First-principles data

| Compound | Symmetry | System | Functional | Remark | Result | lab value |
|---|---|---|---|---|---|---|
| ZnSe | P63/mmc | - | PBEsol | - | shear modulus (Hill average) 11.71 GPa; Young's modulus (Hill average) 33.54 GPa; energy relative to the zinc blende structure 272.1 meV/atom; Poisson's ratio (Hill average) 0.432 | ZnSe (F-43m): shear modulus 29.1 GPa, Young's modulus 67.2 GPa (polycrystal, 298 K, chemical vapour deposited); ZnSe (sphalerite, F-43m): Poisson's ratio 0.28 (CVD material) |
| zincblende CdSe | - | biaxially strained by +1.6% in the (111) plane | rSCAN | - | electron effective mass 0.09 m_e | CdSe (F-43m): electron mass 0.119 m_e (film, doped, 10.5 nm, 4.2 K, cyclotron resonance) |
| 2H delafossite CuGaO2 | - | - | LDA | doubtful | hole mass (harmonic mean over directions) 2.702 m_e | - |
| W2AlN | P63/mmc | - | PBEsol | - | bulk modulus 271 GPa | - |
| In2PN | R3m | - | PET-OMAD-S (machine-learned potential) | - | formation energy 0.06 eV/atom | - |
| marcasite-type RuP2 | Pnnm | - | GW (G₀W₀@PBE) | - | calculated band gap 0.91 eV | optical gap 1.0 eV (ceramic, 298 K, approximate, sintered, diffuse reflectance) |
| cubic perovskite CsHgF3 | - | P = 5 GPa | PBE | - | calculated smallest direct gap 3.286 eV | - |
| face-centered cubic Ag | - | biaxially strained by -0.75% in the (001) plane | EAM (force field) | - | volume 17.0 Å³/atom | unstrained Ag (Fm-3m): volume 17.06 Å³/atom (diffraction) |